{"compound": "TaNbMo2", "space_group": "F-43m, No. 216", "method": "rMS-RPBEl", "DOS near EF (about ±0.2 eV) [states/eV per atom]": 0.697, "⟨vF⟩ [10⁵ m/s]": 6.820, "ΔE relative to P4/mmm [meV atom⁻¹]": 70.83}
{"compound": "NbTaW2Mo4", "space_group": "P4/mmm, No. 123", "method": "rSCAN", "DOS near EF (about ±0.2 eV) [states/eV per atom]": 0.441}
{"compound": "RhSn2", "space_group": "Fm-3m, No. 225", "system": "+1% biaxial strain parallel to (001)", "method": "HISS", "DOS near EF (about ±0.2 eV) [states/eV per atom]": 0.294, "⟨vF⟩ [10⁵ m/s]": 10.41, "strain-induced change in total energy [meV atom⁻¹]": 2.470, "average in-plane stress (tensile positive) [GPa]": 1.717}
{"compound": "TaReMoP3", "space_group": "Cm, No. 8", "method": "WC", "DOS near EF (about ±0.2 eV) [states/eV per atom]": 0.425}
{"compound": "A15 Fe", "system": "under biaxial strain of +2.4% in the (001) plane, other dimensions fixed", "method": "r2SCAN", "DOS near EF (about ±0.2 eV) [states/eV per atom]": 0.789, "electron spin polarization in an energy window around EF [%]": -69.04, "maximum local spin moment [μ_B]": 2.887, "strain-induced change in total energy [meV atom⁻¹]": 17.28, "average in-plane stress (tensile positive) [GPa]": 8.924, "measured": "unstrained Fe (γ (fcc)): ordered moment 0.7 μB (for Fe, precipitates in fcc copper, 1.5-4.6 K, neutron diffraction)"}
{"compound": "ScV2N3", "space_group": "Immm", "method": "r2SCAN", "DOS near EF (about ±0.2 eV) [states/eV per atom]": 0.605, "intraband plasma frequency ωp (isotropic average) [eV]": 4.787, "direction-averaged ρλ [10⁻¹⁶ Ω m²]": 8.300}
{"compound": "PtSi", "space_group": "Pm-3m, No. 221", "method": "HSE06", "DOS near EF (about ±0.2 eV) [states/eV per atom]": 0.258, "⟨vF⟩ [10⁵ m/s]": 11.76}
{"compound": "Ta4WMoAg2", "space_group": "Amm2, No. 38", "method": "AM05", "DOS near EF (about ±0.2 eV) [states/eV per atom]": 0.787}
{"compound": "V2Cu2C", "space_group": "R-3m", "system": "on the lattice of V2Pd2C", "method": "PBEsol", "DOS near EF (about ±0.2 eV) [states/eV per atom]": 0.831, "intraband plasma frequency ωp (isotropic average) [eV]": 3.535, "Drude ħω_p (ab-plane component) [eV]": 3.612, "bare c-axis plasma frequency ωp,c [eV]": 3.377, "direction-averaged ρλ [10⁻¹⁶ Ω m²]": 10.67, "in-plane ρλ product [10⁻¹⁶ Ω m²]": 9.813}
{"compound": "AgGaSe2", "space_group": "R-3m, No. 166", "system": "in the AgInSe2 lattice", "method": "PBEsol", "DOS near EF (about ±0.2 eV) [states/eV per atom]": 0.385, "⟨vF⟩ [10⁵ m/s]": 4.889}
{"compound": "TiVZn4", "space_group": "P4/mmm, No. 123", "method": "OFR2", "DOS near EF (about ±0.2 eV) [states/eV per atom]": 0.597}
{"compound": "BaYZn2Ge2", "space_group": "P-3m1, No. 164", "system": "in the BaCaZn2Ge2 lattice", "method": "HSE06", "DOS near EF (about ±0.2 eV) [states/eV per atom]": 0.541}
{"compound": "CuAlTe2", "space_group": "R3m", "method": "r2SCAN", "DOS near EF (about ±0.2 eV) [states/eV per atom]": 0.052}
{"compound": "BaSrPtGa", "space_group": "R3m", "method": "WC", "DOS near EF (about ±0.2 eV) [states/eV per atom]": 0.963, "⟨vF⟩ [10⁵ m/s]": 2.998}
{"compound": "MgZrIrCo", "space_group": "F-43m, No. 216", "method": "r2SCAN+SOC", "DOS near EF (about ±0.2 eV) [states/eV per atom]": 0.255}
{"compound": "GdSnN", "space_group": "P4/nmm, No. 129", "method": "optB86b-vdW+U", "DOS near EF (about ±0.2 eV) [states/eV per atom]": 0.519, "electron spin polarization in an energy window around EF [%]": 7.30, "maximum local spin moment [μ_B]": 6.829}
{"compound": "TaWZr2C4", "space_group": "P2/m, No. 10", "method": "OFR2", "DOS near EF (about ±0.2 eV) [states/eV per atom]": 0.304}
{"compound": "SrYZn4", "space_group": "Immm", "method": "rev-vdW-DF2", "DOS near EF (about ±0.2 eV) [states/eV per atom]": 0.747}
{"compound": "TiMo2Sb", "space_group": "Ama2, No. 40", "method": "PBEsol", "DOS near EF (about ±0.2 eV) [states/eV per atom]": 0.540, "shear modulus (VRH average) [GPa]": 105.5, "modulus of elasticity (Hill average) [GPa]": 270.5, "polycrystalline Poisson's ratio ν (Hill average)": 0.282, "longitudinal wave velocity of the polycrystalline aggregate [km/s]": 6.124, "transverse elastic wave velocity in the polycrystal [km/s]": 3.373}
{"compound": "Ni3S2", "space_group": "R32, No. 155", "method": "HSE06", "DOS near EF (about ±0.2 eV) [states/eV per atom]": 0.317}
{"compound": "L10 NiFe", "system": "-3% uniaxial strain parallel to [100]", "method": "HSE06", "DOS near EF (about ±0.2 eV) [states/eV per atom]": 0.291, "electron spin polarization in an energy window around EF [%]": -27.35, "maximum local spin moment [μ_B]": 3.407, "uniaxial stress σ (positive in tension) [GPa]": -9.260, "measured": "unstrained NiFe (alloy, Fm-3m): ordered moment 2.6 μB (for Fe, neutron diffuse scattering)"}
{"compound": "HfTiZnGa", "space_group": "I-4m2, No. 119", "method": "r2SCAN", "DOS near EF (about ±0.2 eV) [states/eV per atom]": 0.734, "⟨vF⟩ [10⁵ m/s]": 3.486}
{"compound": "Hf3SiC", "space_group": "Pm-3m, No. 221", "method": "r2SCAN", "DOS near EF (about ±0.2 eV) [states/eV per atom]": 0.723}
{"compound": "HfNiZn2", "space_group": "F-43m, No. 216", "system": "in the HfPdZn2 lattice", "method": "LDA", "DOS near EF (about ±0.2 eV) [states/eV per atom]": 0.471, "⟨vF⟩ [10⁵ m/s]": 3.986, "maximum local spin moment [μ_B]": 0.000}
{"compound": "WP2", "space_group": "Cmc21", "system": "+2% biaxial strain in the (100) plane", "method": "HSEsol+SOC", "DOS near EF (about ±0.2 eV) [states/eV per atom]": 0.128, "strain-induced change in total energy [meV atom⁻¹]": 16.62, "average in-plane stress (tensile positive) [GPa]": 9.087}
{"compound": "Au2P2Se3S", "space_group": "P1, No. 1", "method": "r2SCAN", "DOS near EF (about ±0.2 eV) [states/eV per atom]": 0.094}
{"compound": "Ti3MoCN", "space_group": "Imm2, No. 44", "method": "r2SCAN+SOC", "DOS near EF (about ±0.2 eV) [states/eV per atom]": 0.453}
{"compound": "NbPb2CGe2", "space_group": "I-4m2, No. 119", "method": "PBEsol", "DOS near EF (about ±0.2 eV) [states/eV per atom]": 0.526}
{"compound": "YAg5As", "space_group": "P4/mmm", "method": "HSE06", "DOS near EF (about ±0.2 eV) [states/eV per atom]": 0.341}
{"compound": "V3Cu2", "space_group": "I4/mmm, No. 139", "system": "at 4 GPa", "method": "HISS", "DOS near EF (about ±0.2 eV) [states/eV per atom]": 0.474}
{"compound": "PtTe2", "space_group": "P-3m1", "system": "+1% uniaxial strain along [11-20], other dimensions held", "method": "HSE12+SOC", "DOS near EF (about ±0.2 eV) [states/eV per atom]": 0.295, "⟨vF⟩ [10⁵ m/s]": 4.864, "strain-induced change in total energy [meV atom⁻¹]": 1.216, "uniaxial stress σ (positive in tension) [GPa]": 1.542}
{"compound": "CaScLi2Ga2", "space_group": "P-3m1", "method": "HISS", "DOS near EF (about ±0.2 eV) [states/eV per atom]": 0.428}